We ran LDA on ordered Mg0.375Cd0.5Hg0.125Se (space group Pm) (-2% (010) biaxial strain) and found that its electron band mass is 0.09 mₑ.
We ran MS2 on Co3VSi8 (space group Cmmm) and found that its average DOS within approximately ±0.4 eV of the Fermi level is 0.440 states/eV per atom.
We ran PBE on AgCoSi2 (space group Pmn2_1) (remark: doubtful) and found that its a-axis length is 3.193 Å, its lattice parameter b is 5.759 Å and its c lattice constant is 6.199 Å.
We ran GW (G₀W₀@PBE) on rhombohedral GeSe (space group R3m) (remark: doubtful: the step to a band edge, which was taken from another method's bands, may not hold here) and found that its calculated direct band gap is 0.227 eV. Experimentally, GeSe (Pnma) has a smallest direct gap of 1.15 eV (single crystal, room-temperature absorption).
When ordered Mg0.25Zn0.75S (space group P3m1) is calculated with PBEsol, the min. optical phonon freq. at Γ (imag. as negative) is 49.78 cm-1.
When a 2D slab of GeSb2Se2Te2 (biaxially strained in plane by +3.6%) is calculated with HSEsol (remark: doubtful), the IP is 4.8 eV.
When 14H-SiC (-0.8% (0001) biaxial strain) is calculated with PBEsol, the hole effective mass mh* harmonically averaged over directions is 0.745 mₑ, the E(ε) − E(0) is 2.911 meV/atom and the mean in-plane stress σ∥ (positive = tensile) is -4.929 GPa. Experiment gives unstrained SiC (phase not stated) a hole mass of 1 m_e (mean value).
When Ti2ZrBa3O9 (space group Pmm2) (+3.6% (001) biaxial strain) is calculated with PBE, the electron band mass is 0.82 mₑ.
When Cs2CuBiF6 (space group P4/mmm) is calculated with PBE, the V/N is 21 Å³/atom.
When PdLi2H2 (space group I4/mmm) is calculated with PBEsol, the product of resistivity and electron mean free path along the c direction is 271.9 10⁻¹⁶ Ω m².
We ran WC on FeRbBr4 (space group P4/mmm) (remark: doubtful: it includes the strain energy of another functional's geometry) and found that its formation enthalpy is -0.9 eV per atom.
We ran PBE on ordered CaZr0.5Ti0.5O3 (space group P4/mmm) (constrained to the Sr2ZrTiO6 lattice) and found that its calculated electronic band gap is 2.3 eV.
We ran PBEsol on MnGa2O4 (space group Fd-3m) and found that its crystal density is 5.720 g cm⁻³, its ⟨dNN⟩ is 2.007 Å, its a-axis length is 8.435 Å and its ⟨dNN⟩ (Ga site, 6-fold coordination) is 2.005 Å. In the lab, it shows a = 8.435 Å (spinel, partly inverse, Mn0.80Ga0.20 on tetrahedral sites).
We ran PBE on ordered Cd0.5Hg0.5V2O4 (space group F-43m) (remark: not the ground state; doubtful: it includes the strain energy of another functional's geometry) and found that its formation enthalpy is -1.8 eV per atom.
When Ge2SbBiTe5 (space group P3m1) is calculated with rev-vdW-DF2, the V/N is 31 Å³/atom.
We ran AM05 on CrMoN2 (space group P4/mmm) and found that its average DOS within approximately ±0.2 eV of the Fermi level is 0.734 states/eV per atom, its average electron speed at the Fermi level is 3.812 10⁵ m/s, its spin polarisation near the Fermi level is 13.61 % and its highest spin moment of any atom is 2.208 Bohr magnetons.